First-principles data

PBEsol predicts that rhombohedral ClLi4N [R-3m, no. 166] (under biaxial strain of -1% in the (0001) plane) has a lowest optical phonon frequency at Γ (imaginary shown as negative) of 140.6 cm^-1 and an average electronic part of the relative permittivity of 4.121. PBEsol gives fluorite titanium(IV) oxide a directional harmonic mean hole mass ⟨1/m_h*⟩⁻¹ of 0.569 m₀. As measured, TiO2 (anatase, I41/amd) has a hole mass of 0.8 m_e. WC gives trigonal Mn-Fe compound MnFe2 [P-3m1, no. 164] (under biaxial strain of -3% in the (0001) plane) an average DOS within approximately ±0.2 eV of the Fermi level of 1.163 states/eV per atom, a near-E_F spin polarization of 48.31 % and a largest local spin magnetic moment μ_spin of 2.032 Bohr magnetons. r²SCAN+D3(BJ)-ATM gives hexagonal tungsten(IV) sulfide (WS2) [P6_3/mmc, no. 194] (under biaxial strain of +2% in the (0001) plane) a V/N of 19 Å^3/atom. When unstrained WS2 (P63/mmc) is measured, the volume is 17.68 Å³/atom (diffraction). PET-OMat-S (machine-learned potential) gives trigonal Hg2SSe [P3m1, no. 156] a C44 of 13.49 GPa, a Poisson's ratio (Voigt–Reuss–Hill average) of 0.343, a longitudinal wave speed c_L in a polycrystal of 2.965 km/s, a shear sound speed (polycrystalline) of 1.449 km/s and an elastic Debye temperature θ_D of 157.9 K. PET-OMat-S (machine-learned potential) predicts that orthorhombic Fe-Co-Ni compound Fe3CoNi [Fmm2, no. 42] (under biaxial strain of -1.2% in the (100) plane) has a ΔE vs. the undeformed cell of 1.120 meV atom⁻¹ and an avg. in-plane stress (+ = tension) of -1.167 GPa. PET-OMAD-S (machine-learned potential) predicts that monoclinic scandium yttrium aluminum nitride Sc3YAl2N6 [Cm, no. 8] (remark: without LO-TO splitting) has an ω_max(Γ) of 707 cm^-1. r²SCAN predicts that tetragonal BrClNa6O2 [P4/mmm, no. 123] has a calculated minimum direct band gap of 2.496 eV. PBE+D3(BJ) gives a 2D slab of CGe2O2 an EA of 5.8 eV. PET-OMAD-S (machine-learned potential) predicts that trigonal tantalum tungsten carbide TaWC [P3m1, no. 156] (remark: without LO-TO splitting) has an ω_max(Γ) of 672 cm^-1. r²SCAN predicts that rhombohedral scandium aluminum oxide Sc3AlO6 [R-3, no. 148] (in the unit cell of AlIn3O6) has a ⟨d_NN⟩ of 2.037 angstrom and a mean distance between the scandium site and the 6 closest atoms of 2.170 angstrom. WC gives Au3Sn2Cu2Al2 [P3m1] a calculated band gap of 0.0 eV. LDA predicts that orthorhombic dicobalt silicide (Co2Si) [Pnma, no. 62] (FM state) (remark: doubtful: it includes the strain energy of another functional's geometry) has a formation enthalpy of -0.4 eV per atom. Experiment gives Co2Si (Pnma) a formation enthalpy of -28 kcal/mol (298 K). rSCAN gives WMoN2 [P63/mmc] (+3% biaxial strain in the (0001) plane) a calculated band gap of 0.0 eV. rev-vdW-DF2 gives WMoTe4 [P-6m2] (+1.5% biaxial strain in the (0001) plane) a lowest optical phonon frequency at Γ (imaginary shown as negative) of 24.29 cm^-1. PBEsol predicts that trigonal manganese niobium arsenide MnNbAs2 [P-3m1, no. 164] (under biaxial strain of +1% in the (0001) plane) has a V/N of 16 Å^3/atom. PBE+D3(BJ) gives hexagonal tantalum tungsten sulfide TaWS4 [P-6m2, no. 187] (+3% equibiaxial strain in (0001), other strain components zero) a ⟨d_NN⟩ of 2.460 angstrom, a min. Ta–1NN distance of 2.473 angstrom and a longest Ta bond length in the first coordination shell of 2.473 angstrom. PBEsol gives a 2D slab of GeSb2SeTe3 (biaxial strain ε_∥ = +0.5%) (remark: doubtful) an E_vac − E_VBM of 4.8 eV. r²SCAN+rVV10 gives orthorhombic lead zirconate titanate 50/50 (Pb2ZrTiO6) [Pmm2, no. 25] (remark: doubtful) an electron effective mass m* of 1.21 m₀. PBE predicts that 2H-copper(I) gallium oxide [P6_3/mmc, no. 194] (remark: without LO-TO splitting) has an ω_max(Γ) of 717 cm^-1. When CuGaO2 (rhombohedral delafossite, R-3m) is measured, the highest zone-centre phonon is 729 cm⁻¹ (Raman spectroscopy). LDA predicts that tetragonal NBT (NaBiTi2O6) [P4mm, no. 99] (under biaxial strain of +0.5% in the (001) plane) (remark: without LO-TO splitting) has an ω_max(Γ) of 807 cm^-1. rev-vdW-DF2 gives H2O [P42nm] (+3.6% uniaxial strain along [001]) a directional harmonic mean hole mass ⟨1/m_h*⟩⁻¹ of 2.370 m₀, a ΔE vs. the undeformed cell of 0.414 meV atom⁻¹ and a uniaxial stress (tension positive) of 0.775 GPa. PBEsol predicts that cubic elemental tantalum (Ta) [Im-3m, no. 229] (under biaxial strain of -2% in the (001) plane) has an average DOS within approximately ±0.2 eV of the Fermi level of 1.285 states/eV per atom, an average v_F of 6.186 10⁵ m/s, a ΔE vs. the undeformed cell of 13.67 meV atom⁻¹ and an avg. in-plane stress (+ = tension) of -5.663 GPa. PBE+U gives monoclinic cobalt nickel niobium oxide Co2NiNb2O8 [C2/c, no. 15] a largest local spin magnetic moment μ_spin of 2.700 Bohr magnetons. PBE gives tetragonal GeO4W [P4/mmm, no. 123] (remark: doubtful: it includes the strain energy of another functional's geometry) a formation enthalpy of -1.4 eV per atom. LDA predicts that SnS2 [Fd-3m] has a Poisson's ratio (Voigt–Reuss–Hill average) of 0.230, a longitudinal wave speed c_L in a polycrystal of 4.376 km/s, a shear sound speed (polycrystalline) of 2.592 km/s and an elastic Debye temperature θ_D of 303.6 K. PBEsol gives monoclinic Mn-Fe-Pd-Ni compound MnFe2PdNi2 [Cm, no. 8] (under biaxial strain of -1.2% in the (001) plane) a longest Pd bond length in the first coordination shell of 2.605 angstrom and a relative change in the (001) interplanar spacing of 1.295 %. PET-OMAD-S (machine-learned potential) gives tetragonal lead cadmium telluride PbCdTe2 [P4/mmm, no. 123] a formation enthalpy of -0.3 eV per atom. GW (G0W0@PBE) predicts that trigonal indium aluminum nitride InAlN2 [P3m1, no. 156] (under biaxial strain of +1% in the (0001) plane) has a calculated band gap of 1.8 eV. Experimentally, Al0.5In0.5N (alloy, wurtzite, P63mc) has an optical gap of 2.56 eV (film, sputtered on sapphire, degenerate n-type 10^20-10^21 cm-3, Burstein-Moss shifted). MS2 predicts that tetragonal Zr-Al compound Zr2Al [I4/mcm, no. 140] has an average DOS within approximately ±0.2 eV of the Fermi level of 1.065 states/eV per atom. PBE+D3(BJ) gives YBiTe2 [P3m1] a V/N of 32 Å^3/atom. MACE-MPA-0 (machine-learned potential) gives trigonal Ge2PbSi [P3m1, no. 156] a bulk modulus B_0 of 55 GPa.